Calculated properties

## wurtzite gallium phosphide, temperature: 300, bands: hse06, carriers: holes, doping: 19
AMSET (r2SCAN's bands fitted to HSE06's, with spin-orbit coupling) results
AMSET-calculated hole mobility μ_h at 300 K: 235 cm²/Vs
second-best-axis μ_p at 300 K computed with AMSET: 276 cm²/Vs
POP share of the total hole scattering rate at 300 K (pure crystal): 89 %
inverse hole lifetime due to polar phonons in the impurity-free crystal at 300 K: 10.7 per ps
hole mobility at p = 10¹⁹ cm⁻³ and 300 K (AMSET): 98 cm²/Vs
hole conductivity σ_p from AMSET (10¹⁹ holes/cm³, 300 K): 157 S/cm
lab value: GaP (F-43m): hole mobility = 135 cm²/(V s) (295 K, Hall mobility)

## Nd2BeO4 (space group Pna21), temperature: 300
r2SCAN meta-GGA results
τ_4ph⁻¹/τ_tot⁻¹ for heat-carrying modes (r2SCAN-BTE, T = 300 K): 18.0 %
phonon mean-free-path at a normalised accumulated thermal conductivity of 0.5 at 300 K (Peierls–Boltzmann equation, r²SCAN): 1.6 nm

## cesium germanide (Cs3Ge) (space group I-43m)
r2SCAN meta-GGA results
total magnetic moment per atom: 0.00 μ_B/atom

## BaAcCoNiC4 (space group P41)
r2SCAN+rVV10 results
mean atomic volume: 14.8 A^3/atom